Calculated properties

MnCr<sub>2</sub>Te<sub>4</sub> (P-1) was studied in vdW-DF2 (remark: doubtful: it includes the strain energy of another functional's geometry), where its formation energy equals 0.00 eV per atom.
CaO<sub>3</sub> (Aea2) ((001) plane strained biaxially by +1.5%) was studied in DFT-r2SCAN, where its longest distance from Ca to its first shell of neighbours equals 3.093 Å and its strain normal to the (001) plane equals -1.364 %.
InNbS<sub>4</sub> (P2/c) was studied in r2SCAN+D3(BJ)-ATM, where its volume equals 21.4 Å³ per atom.
SrCa<sub>2</sub>SSe<sub>2</sub> (Immm) was studied in DFT-PBEsol (remark: doubtful), where its electron effective mass equals 0.38 electron masses.
ZrCu3 (P63/mmc) was studied in optB86b-vdW, where its formation energy equals -0.09 eV per atom.
Within MACE-MPA-0 (machine-learned potential), Y<sub>3</sub>Ir<sub>2</sub>CuAl<sub>3</sub> (P-62m) is found to have a formation energy of -0.74 eV per atom.
Within DFT-HSE06, Ga<sub>2</sub>Al<sub>2</sub>As<sub>3</sub>Sb (Cmm2) (+1% strain applied along the [010] axis) is found to have a lattice constant a of 8.204 Å, a lattice constant b of 8.295 Å, a lattice constant c of 5.774 Å, a density of 4.563 g/cm³, a mean distance to the nearest neighbour of 2.498 Å and a shortest distance from Sb to its first shell of neighbours of 2.595 Å.
Ti<sub>2</sub>WMoSi<sub>2</sub>Ge<sub>6</sub> (C2, no. 5) was studied in DFT-PBEsol, where its formation energy equals -0.34 eV per atom.
Within RPA@r2SCAN, Ca<sub>2</sub>CdO<sub>3</sub> (P-3m1) is found to have a formation energy of -2.59 eV per atom.
Within PET-OMat-S (machine-learned potential), TaNbFe (Imma) is found to have a lowest optical phonon at the zone centre (negative if imaginary) of 32.15 cm⁻¹.
Within vdW-DF-cx, Li<sub>2</sub>YAlSeS<sub>3</sub> (Pm) is found to have a formation energy of -1.66 eV per atom.
Within PET-MAD-S 1.6+D3(BJ) (machine-learned potential), GaAlN<sub>2</sub> (P4/mmm) (+3% strain applied along the [100] axis) is found to have a mean lattice thermal conductivity at 300 K of 16.32 W/(m K), a lattice thermal conductivity across the c axis at 300 K of 17.47 W/(m K), a lattice thermal conductivity along the c axis at 300 K of 14.02 W/(m K) and a mean lattice thermal conductivity at 300 K with a single isotope of each element of 16.42 W/(m K).
PbTe (P4<sub>2</sub>/mnm) (at the lattice parameters of HgTe) was studied in DFT-PBEsol (remark: without LO-TO splitting), where its highest zone-center phonon equals 183 cm⁻¹. Measurements on unstrained PbTe (rocksalt, Fm-3m) find a highest zone-centre phonon of 31.46 cm⁻¹ (296 K, inelastic neutron scattering).
Within DFT-r2SCAN, InAlS3 (R3c) is found to have a hole mass (harmonic mean over directions) of 0.692 m_e, a shear modulus (Hill average) of 41.19 GPa, a Young's modulus (Hill average) of 107.4 GPa, an elastic constant C11 of 161.0 GPa and an elastic constant C12 of 74.86 GPa.
Within GFN1-xTB (tight binding), In<sub>3</sub>AlP<sub>2</sub>As<sub>2</sub> (P3m1) (-4.5% strain applied along the [1-100] axis) (remark: without LO-TO splitting) is found to have a highest zone-center phonon of 388 cm⁻¹.
Rb<sub>3</sub>At<sub>2</sub>IBr<sub>3</sub>Cl<sub>3</sub> (Cm) was studied in DFT-r2SCAN, where its density equals 4.283 g/cm³, its mean distance to the nearest neighbour equals 2.910 Å, its lattice constant b equals 6.309 Å, its lattice constant c equals 8.471 Å, its β of the conventional cell equals 108.6 ° and its mean distance from the Rb site to its 14 nearest neighbours equals 3.933 Å.
NiAgCu<sub>3</sub> (Imm2) ((001) plane strained biaxially by -3%) was studied in DFT-r2SCAN, where its lattice constant a equals 2.623 Å, its lattice constant b equals 3.201 Å, its lattice constant c equals 14.65 Å, its density equals 9.647 g/cm³, its mean distance to the nearest neighbour equals 2.479 Å and its shortest distance from Ag to its first shell of neighbours equals 2.623 Å.
Within PET-OMat-S (machine-learned potential), LaNiBi (P6<sub>3</sub>/mmc) is found to have a volume of 25.1 Å³ per atom.
Within DFT-PBEsol, Bi<sub>3</sub>AlGa<sub>2</sub> (Pmm2, no. 25) is found to have an elastic Debye temperature of 181.7 K.
NaGaO<sub>2</sub> (R-3m) ((0001) plane strained biaxially by +2%) was studied in DFT (LDA), where its calculated smallest direct gap equals 3.312 eV.
Within DFT-r2SCAN, BaCaNiSbO<sub>6</sub> (F-43m) is found to have a density of states within about 0.4 eV of the Fermi level of 0.161 states/eV per atom and a highest zone-centre vibration of the computed cell of 700.7 cm⁻¹.
Within PET-OMAD-S (machine-learned potential), MgIn<sub>2</sub>GeN<sub>4</sub> (I-42m) ((100) plane strained biaxially by -1.5%) is found to have an energy relative to the unstrained cell of 3.470 meV/atom and a mean in-plane stress, positive in tension of -2.766 GPa.
Within DFT-HSE06, AlNb<sub>2</sub>B<sub>6</sub> (P6/mmm) is found to have a formation energy of -0.53 eV per atom.
Within rVV10, solid hydrogen peroxide (HO) ((110) plane strained biaxially by +0.8%) is found to have an energy relative to the unstrained cell of 0.153 meV/atom and a mean in-plane stress, positive in tension of 0.394 GPa.